Calculated properties

## SrInClBr2 in P21/m, -1.2% biaxial strain in the (001) plane
MACE-MPA-0 (machine-learned potential) results
V/N: 37 Å³/atom

## trigonal Zn₂MoTa₃C₂ in P3m1
rev-vdW-DF2 results
remark: doubtful: it includes the strain energy of another functional's geometry
formation energy from the elements: -0.4 eV/atom

## rhombohedral Mo₃C₂P in R32
OFR2 results
formation energy from the elements: -0.2 eV/atom

## cubic Al (aluminum) in Pm3̄n
PBEsol+D3(BJ) results
V/N: 16 Å³/atom
experimental value: Al (Fm-3m): volume = 16.41 Å³/atom (diffraction)

## tetragonal Mo₅Ti₂Ta in I4/mmm
PET-OMat-S (machine-learned potential) results
compression modulus: 201 GPa

## hexagonal boron nitride, at 8 GPa
r²SCAN+rVV10 results
remark: without LO-TO splitting
highest optical phonon frequency at Γ: 1395 cm^-1
experimental value: BN (hexagonal, AA' stacking, P63/mmc) at ambient pressure: highest zone-centre phonon = 1366 cm⁻¹ (Raman spectroscopy)

## rhombohedral ordered Cd₀.₈Zn₀.₂Se₀.₄Te₀.₆ in R3m
DFT (r2SCAN) results
remark: without LO-TO splitting
highest optical phonon frequency at Γ: 195 cm^-1

## rhombohedral TiHf₂CN in R3m
DFT-PBEsol results
remark: without LO-TO splitting
highest optical phonon frequency at Γ: 607 cm^-1

## tetragonal Ru₂WSi in P4/mmm
DFT-PBEsol results
direction-averaged ρλ: 8.235 10⁻¹⁶ Ω m²
ab-plane ρ × λ: 6.642 10⁻¹⁶ Ω m²
ρλ along the c-axis: 15.84 10⁻¹⁶ Ω m²
ν_H: 0.289
polycrystalline longitudinal sound velocity: 6.332 km s⁻¹
speed of sound (shear waves, polycrystal): 3.450 km s⁻¹

## monoclinic ordered Hf₀.₅Zr₀.₅SnO₄ in C2
DFT (r2SCAN) results
average distance between Zr and its 8 nearest neighbours: 2.236 angstrom
average distance between Hf and its 8 nearest neighbours: 2.225 angstrom

## orthorhombic ordered Hf₀.₂₅Zr₀.₅Ti₀.₂₅O₂ in Cmmm
PET-OMAD-S (machine-learned potential) results
remark: without LO-TO splitting
highest optical phonon frequency at Γ: 769 cm^-1

## orthorhombic Al₄AsBi₃ in Pmm2
DFT (r2SCAN) results
a-axis length: 4.372 angstrom
lattice parameter b: 8.765 angstrom
unit-cell edge length c: 6.182 angstrom
ρ_calc: 5.676 g/cm^3
mean nearest-neighbour distance: 2.616 angstrom
average distance between Al and its 4 nearest neighbours: 2.683 angstrom